Calculated properties

With DFT-LDA, we obtain for Ga1 In5 S1 Se5 [Cm] (remark: doubtful: the gap is so narrow that the bands may be inverted) a hole mass (harmonic mean over directions) of 0.082 m_e.

When bulk CuBiSCl2 (Cmcm) is measured, the band gap is 1.44 eV (polycrystal, optical transmission). Calculations on the (100) surface of CuBiSCl2 [Cmcm] (8.0 Å film) with HSEsol yield a calculated smallest direct gap of 1.982 eV.

With DFT (PBEsol), we obtain for the (110) surface of HfZrO4 [I41/a] (3.6 Å film) a calculated smallest direct gap of 3.715 eV.

Measurements on bulk AgGaO2 (3-layer polytype, R-3m) find a band gap of 2.5 eV (powder, diffuse reflectance). Calculations on the (11-20) face of AgGaO2 (silver gallium oxide) [P3m1] (8.0 Å thick film) with DFT (PBE) (remark: doubtful: the cells may differ in a second way, such as a distortion that only some of them made, so their differences needn't come from the stated change) yield a calculated band gap of 0.87 eV.

With r2SCAN+D4, we obtain for the (100) face of trirutile magnesium antimonate (7.0 Å thick film) an ionization energy of 8.55 eV.

Calculations on a Si_Ga center in Al2 Ga1 In1 O6 [R3] (1 of 4 replaced) with DFT (PBE) yield a calculated widest gap near the Fermi level of 2.729 eV and a calculated gap between filled and empty levels of 0.000 eV.

Calculations on a two-dimensional crystal of Hf1 S1 Se1 [P21/m] (2-layer) with PBE+D3(BJ) yield a calculated band gap of 0.66 eV.

Calculations on the (11-20) surface of In2PAs [R3m] (6.4 Å film) with DFT (PBE) yield a calculated band gap of 0.63 eV.

Calculations on the (11-20) face of As2 Co1 Ni1 [P-3m1] (3.6 Å thick film) with vdW-DF-C09 yield a calculated band gap of 0.00 eV.

Calculations on a Bi_Mn center in Mg1 Mn1 Se1 Te1 [Pm] (1 of 8 replaced) with DFT (PBEsol) yield a lattice constant a of 6.940 Å, a lattice constant b of 3.966 Å, a lattice constant c of 6.948 Å, a mean distance from the doped site to its 6 nearest neighbours of 2.960 Å and a change in volume per atom of 2.783 %.

With DFT (PBE), we obtain for a neutral Zn vacancy (site 1 of 3) in MgZn3O4 [Pm] (32-atom cell, from the pure elements) a formation energy of 5.49 eV.

With SCAN, we obtain for a Zn_Al center (site 1 of 5) in Al5 Ga1 Sb6 [P3m1] (1 of 15 replaced) (remark: doubtful: it includes the strain energy of another functional's geometry) a substitution energy of 0.68 eV.

With DFT (PBEsol), we obtain for a Sb_W center (next to 6 Se) in a sheet of ordered WSe1.75S0.25 (8.33% Sb substitution) a height between the outermost atoms of 3.370 Å, a mean distance from the doped site to its 6 nearest neighbours of 2.685 Å and a change in area per atom of 3.691 %.

Calculations on the (010) surface of HfZrH4 [C2/m] (7.0 Å film) with r2SCAN meta-GGA (remark: doubtful: it includes the strain energy of another functional's geometry) yield a surface energy of 1.91 J/m².

With PBE+D3, we obtain for the (0001) face of Cu3 In1 O2 [R-3m] (9.7 Å thick film) (remark: doubtful: it includes the strain energy of another functional's geometry) a surface energy of 0.44 J/m².

Calculations on the (110) face of Ag2 Al1 Mg1 [Fm-3m] (6.9 Å thick film) with rev-vdW-DF2 yield a work function of 4.46 eV.

With DFT-LDA, we obtain for B4 C2 Nd1 [P4/mmm] (remark: doubtful) a density of states within about 0.4 eV of the Fermi level of 1.192 states/eV per atom and a spin polarisation near the Fermi level of 76.96 %.

Calculations on a two-dimensional crystal of Hf1 S2 Se2 Ti1 [Pm] (1 ML) with DFT-LDA yield a work function of 5.64 eV.

With DFT (PBE), we obtain for Co1 Rh1 [R-3m] a density of states within about 0.2 eV of the Fermi level of 1.403 states/eV per atom, a mean Fermi velocity of 3.495 10⁵ m/s, a spin polarisation near the Fermi level of -37.85 % and a largest spin moment on one atom of 1.995 μB.

Calculations on AgF [I4/mmm] with DFT (PBE) yield a density of states within about 0.4 eV of the Fermi level of 0.136 states/eV per atom.

Calculations on the (110) face of Fe2 K1 S3 [Cmcm] (20.0 Å thick film) with DFT (PBEsol) (remark: doubtful) yield a work function of 3.79 eV.

With HSE06@PBE, we obtain for the (001) surface of Na3SbS4 [I-43m] (17.8 Å film) an ionization energy of 6.89 eV.

With DFT (PBE), we obtain for the (10-11) face of Al4 Cd1 [R-3m] (5.0 Å thick film) a density of states within about 0.2 eV of the Fermi level of 0.316 states/eV per atom.

Calculations on the (11-20) surface of SnCdSeTe [R3m] (8.7 Å film) with DFT (PBEsol) (remark: doubtful: it includes the strain energy of another functional's geometry) yield a surface energy of 0.33 J/m².

Calculations on an O_i^0 center in Al2 As1 O8 P1 [I-4] (relative to the pure elements, supercell of 24 atoms) with MACE-MPA-0 (machine-learned potential) yield a formation energy of 1.71 eV.

With DFT (PBE), we obtain for MgSnN2 (magnesium tin nitride) [P-6m2] a lattice constant a of 3.737 Å, a lattice constant c of 4.400 Å, a density of 5.337 g/cm³, a mean distance to the nearest neighbour of 2.158 Å and a shortest distance between two atoms of 2.158 Å.

Calculations on ordered Ge0.75Si0.25 [P-4m2] with HSE03 yield a calculated smallest direct gap of 0.953 eV.

Calculations on the (100) face of ordered Zr0.5Ti0.5O2 [Pmn21] (3.9 Å thick film) with SevenNet-0 (machine-learned potential) yield a surface energy of 0.42 J/m².

With PBE0+D3(BJ)-ATM, we obtain for a V_Na^0 center in Cu2 Na2 O6 Te1 [C2/m] (supercell of 33 atoms) a calculated widest gap near the Fermi level of 2.567 eV, a calculated gap between filled and empty levels of 0.000 eV, a net spin moment of the cell of 1 μB and a largest spin moment on one atom of 0.742 μB.

With DFT (PBEsol), we obtain for a two-dimensional crystal of InTe (indium monotelluride) a lattice constant a of 4.288 Å, a lattice constant b of 6.041 Å, a mean distance to the nearest neighbour of 2.810 Å, a height between the outermost atoms of 3.728 Å and a mean distance from Te to its 3 nearest neighbours of 2.862 Å.

Experiment gives SrB6 (Pm-3m) a work function of 2.67 eV (thermionic emission). Calculations on the (110) face of SrB6 (strontium hexaboride) [Pm-3m] (5.9 Å thick film) with r2SCAN meta-GGA yield a work function of 4.87 eV.

With rev-vdW-DF2, we obtain for As substituting for Se (site 4 of 4) in WHf3Se8 [Pmm2] (1 in 16) a density of states within about 0.4 eV of the Fermi level of 0.431 states/eV per atom.